Calculated properties

Experiment gives Co (cubic close-packed (fcc), nanocrystalline, Fm-3m) an ordered moment of 1.8 μB (film, 21.6 nm, for Co, 300 K, SQUID magnetometry).
Task: estimate the DFT-PBE result for fcc cobalt (ferromagnetic (111) sheets with alternating magnetization).
Answer: DOS within ~0.4 eV of E$_F$ 2.051 states/eV per atom and highest spin magnetic moment among all atomic sites 1.393 μB

Q: What does BLYP give for Ta$_4$Ti$_4$CN$_7$ [Amm2, orthorhombic]?
A: The DOS within ~0.4 eV of E$_F$ is 0.418 states/eV per atom.

Q: What does DFT-PBEsol give for V$_3$HfSe$_8$ [P1, triclinic]?
A: The DOS within ~0.4 eV of E$_F$ is 0.508 states/eV per atom, the DOS spin polarization near E$_F$ is 75.20 % and the highest spin magnetic moment among all atomic sites is 1.241 μB.

Q: What does r2SCAN+rVV10 give for VNb$_4$ZrN$_6$ [P3m1, trigonal]?
A: The DOS within ~0.4 eV of E$_F$ is 0.522 states/eV per atom.

Task: estimate the rev-vdW-DF2 result for beta-molybdenum ditelluride (uniaxial strain ε = -1% along [010]).
Answer: DOS within ~0.4 eV of E$_F$ 0.379 states/eV per atom, strain energy E$_s$ 0.574 meV atom⁻¹ and uniaxial normal stress (compression negative) -0.662 GPa

Q: What does DFT-r2SCAN give for copper disulfide [Pa$\bar{3}$, cubic] (uniaxial strain ε = -1% along [111])?
A: The DOS within ~0.4 eV of E$_F$ is 0.497 states/eV per atom, the strain energy E$_s$ is 0.708 meV atom⁻¹ and the uniaxial normal stress (compression negative) is -1.289 GPa.

Q: What does DFT-r2SCAN give for ordered Hf$_{0.5}$Zr$_{0.5}$N [C2/m, monoclinic]?
A: The DOS within ~0.4 eV of E$_F$ is 0.301 states/eV per atom.

Q: What does DFT-PBEsol give for BiMnO$_4$ [Cmcm, orthorhombic]?
A: The DOS within ~0.4 eV of E$_F$ is 0.479 states/eV per atom.

Q: What does DFT-PBE give for RuTaO$_4$ [P2$_1$/c, monoclinic] (remark: doubtful)?
A: The DOS within ~0.4 eV of E$_F$ is 0.491 states/eV per atom and the DOS spin polarization near E$_F$ is -59.08 %.

Q: What does DFT (LDA) give for Hf3MoN4 [Pmn21] (+0.8% uniaxial strain along [001])?
A: The DOS within ~0.4 eV of E$_F$ is 0.387 states/eV per atom, the strain energy E$_s$ is 1.015 meV atom⁻¹ and the uniaxial normal stress (compression negative) is 3.677 GPa.

Task: estimate the PBE+SOC result for ordered Sn$_{0.25}$Ge$_{0.75}$ [Cm, monoclinic] (+1.5% shear deformation between [001] and [100]).
Answer: DOS within ~0.4 eV of E$_F$ 0.100 states/eV per atom

Task: estimate the DFT (LDA) result for LiAg$_5$F$_6$ [P$\bar{3}$m1, trigonal] ((0001) in-plane biaxial strain of -3%).
Answer: DOS within ~0.4 eV of E$_F$ 0.091 states/eV per atom

Task: estimate the DFT-r2SCAN result for NbTi3O8 [P63mc] (remark: doubtful).
Answer: DOS within ~0.4 eV of E$_F$ 0.318 states/eV per atom

Task: estimate the DFT-PBEsol result for Na9Ga4 [Cmcm] (at 3 GPa) (remark: doubtful).
Answer: DOS within ~0.4 eV of E$_F$ 0.388 states/eV per atom

Task: estimate the DFT-PBE result for HfZr2NbO8 [P-4m2] (-0.75% biaxial strain in the (001) plane) (remark: doubtful: the average over energy may be far from the value at the Fermi level itself, and can even change the other way).
Answer: DOS within ~0.4 eV of E$_F$ 0.259 states/eV per atom

Task: estimate the DFT-r2SCAN result for Ti$_2$WHfO$_8$ [Cm, monoclinic] (uniaxial strain ε = +4.5% along [010]).
Answer: DOS within ~0.4 eV of E$_F$ 0.286 states/eV per atom, strain energy E$_s$ 23.74 meV atom⁻¹ and uniaxial normal stress (compression negative) 12.99 GPa

Task: estimate the DFT-PBE result for TiWTa$_2$O$_8$ [Pm, monoclinic] (same cell size and shape as V$_2$WTiO$_8$).
Answer: DOS within ~0.4 eV of E$_F$ 0.471 states/eV per atom

Q: What does rev-vdW-DF2 give for Cu$_2$ZnO$_3$ [P4/nmm, tetragonal] (remark: doubtful)?
A: The DOS within ~0.4 eV of E$_F$ is 0.374 states/eV per atom.

Task: estimate the DFT-PBE result for Fe$_2$ZnSe$_4$ [Fd$\bar{3}$m, cubic] (remark: not the ground state).
Answer: DOS within ~0.4 eV of E$_F$ 0.883 states/eV per atom, DOS spin polarization near E$_F$ -71.84 % and highest spin magnetic moment among all atomic sites 0.988 μB

In experiments on unstrained MnSe2 (cubic, Pa-3), the ordered moment is 5 μB (for Mn, 4.2 K).
Task: estimate the r2SCAN+rVV10 result for manganese diselenide [Pa$\bar{3}$, cubic] ((001) in-plane biaxial strain of +3%) (remark: not the ground state).
Answer: DOS within ~0.4 eV of E$_F$ 0.430 states/eV per atom, DOS spin polarization near E$_F$ 13.17 % and highest spin magnetic moment among all atomic sites 3.356 μB

Task: estimate the DFT-r2SCAN result for MgRuSn4 [I4/mcm] (-1.2% biaxial strain in the (001) plane) (remark: doubtful).
Answer: DOS within ~0.4 eV of E$_F$ 0.208 states/eV per atom

Q: What does DFT (LDA) give for AgInO [C2/m, monoclinic]?
A: The DOS within ~0.4 eV of E$_F$ is 0.116 states/eV per atom.

Task: estimate the DFT-r2SCAN result for ordered Hf$_{0.375}$Ti$_{0.625}$N [P2/m, monoclinic] ((001) in-plane biaxial strain of +1%).
Answer: DOS within ~0.4 eV of E$_F$ 0.394 states/eV per atom, strain energy E$_s$ 3.196 meV atom⁻¹ and half-trace of the in-plane stress tensor (compression negative) 5.169 GPa

Task: estimate the DFT-r2SCAN result for ZrHfN [Pm, monoclinic].
Answer: DOS within ~0.4 eV of E$_F$ 0.413 states/eV per atom